According to HSE06@PBE, LiC (space group Immm) (under 2 GPa pressure) has a computed lowest direct band-gap energy E_dir of 4.566 eV.

At the HSE06@PBE level, InAl2P2As (space group P3m1) shows a computed lowest direct band-gap energy E_dir of 2.465 eV.

At the hybrid DFT (HSE06) level, half-Heusler TiNiSi (under 15 GPa pressure) shows a computed lowest direct band-gap energy E_dir of 1.808 eV.

According to PBE0@PBE, KTaO3 (space group Pm-3m) (-1.2% biaxial strain in the (001) plane) has a computed lowest direct band-gap energy E_dir of 5.226 eV. When unstrained KTaO3 (Pm-3m) is measured, the smallest direct gap is 4.15 eV (295 K, spectroscopic ellipsometry).

According to DFT (PBEsol), GaAl3N4 (space group P3m1) has a computed lowest direct band-gap energy E_dir of 3.299 eV. As measured, Al0.75Ga0.25N (alloy, wurtzite, P63mc) has a band gap of 5.25 eV (film, 300 K, deep-UV photoluminescence).

According to DFT (PBEsol), Na2Te (space group Fm-3m) has a computed lowest direct band-gap energy E_dir of 2.007 eV.

According to r²SCAN+D3(BJ), MgGeN2 (space group P3m1) has a computed lowest direct band-gap energy E_dir of 0.632 eV. Measurements on MgGeN2 (Pna21) find a band gap of 4.28 eV (film, optical transmittance).

According to DFT (PBEsol), half-Heusler LiMgP has a computed lowest direct band-gap energy E_dir of 2.435 eV.

At the HSE06@PBE level, Ca2PI (space group R-3m) (-1.6% biaxial strain in the (11-20) plane) shows a computed lowest direct band-gap energy E_dir of 2.663 eV.

At the PBE0 level, griceite (LiF) (under 5 GPa pressure) shows a computed lowest direct band-gap energy E_dir of 12.92 eV. When LiF (Fm-3m) at ambient pressure is measured, the band gap is 13.6 eV (direct, at zone centre).

At the hybrid DFT (HSE06) level, half-Heusler ScPtSb shows a computed lowest direct band-gap energy E_dir of 1.502 eV.

According to GLLB-SC, zinc blende ZnS (+0.75% axial strain in the [111] direction) has a computed lowest direct band-gap energy E_dir of 3.715 eV. In the lab, unstrained ZnS (F-43m) shows a band gap of 3.7 eV (295 K, optical transmission).

At the DFT (PBEsol) level, GeC (space group R-3m) (+2.4% axial strain in the [0001] direction) shows a computed lowest direct band-gap energy E_dir of 1.766 eV.

According to LDA (VWN), B1 KF (under 5 GPa pressure) has a computed lowest direct band-gap energy E_dir of 6.581 eV. Experiment gives KF (rock salt, Fm-3m) at ambient pressure a band gap of 10.8 eV (mostly low-temperature values).

At the DFT (LDA) level, Rb2AgBiCl6 (space group Fm-3m) shows a computed lowest direct band-gap energy E_dir of 2.598 eV.

According to GW (G₀W₀@PBE), Li2O (space group Fm-3m) (+2.25% shear strain between [001] and [110]) has a computed lowest direct band-gap energy E_dir of 7.830 eV.